Compound & Space group & Functional & Remark & Result & observed \\
\hline
spinel iron thiochromite & Fd$\bar{3}$m, No. 227 & B3LYP & - & net magnetization 0.29 μB per atom & saturation moment per atom = 0.214 μB (spinel) \\
orthorhombic beryllium silicon nitride & - & optB88-vdW & - & bulk modulus B 223 GPa & - \\
SmRh2 & Fd-3m & PBE & - & unit-cell parameter a 7.611 Å & a = 7.539 Å (MgCu2 type) \\
monoclinic AlCl3 (aluminium chloride) & C2/m, No. 12 & revTPSS & it relaxed far from the starting structure & unit-cell parameter a 5.986 Å; unit-cell parameter b 10.367 Å; c 7.599 Å; interaxial angle β 104.48 ° & a = 5.914, b = 10.234, c = 6.148 Å (diffraction structure refinement, on the paper's own axes) \\
tetragonal zirconium oxide & - & PBE+D3 & - & unit-cell parameter a 3.601 Å; c 5.223 Å & a = 3.592, c = 5.179 Å (diffraction) \\
Zr$_2$Ga & I4/mcm, No. 140 & rev-vdW-DF2 & - & volume per atom 20.1 Å3/atom & volume = 20.39 Å³/atom (diffraction) \\
trinickel tetrasulfide (Ni$_3$S$_4$) & Fd$\bar{3}$m, No. 227 & BLYP & - & unit-cell parameter a 9.671 Å & a = 9.476 Å (spinel) \\
chalcocyanite (copper sulphate) & - & LDA & - & unit-cell parameter a 8.272 Å; unit-cell parameter b 6.513 Å; c 4.808 Å & a = 8.409, b = 6.709, c = 4.833 Å (diffraction, on the paper's own axes) \\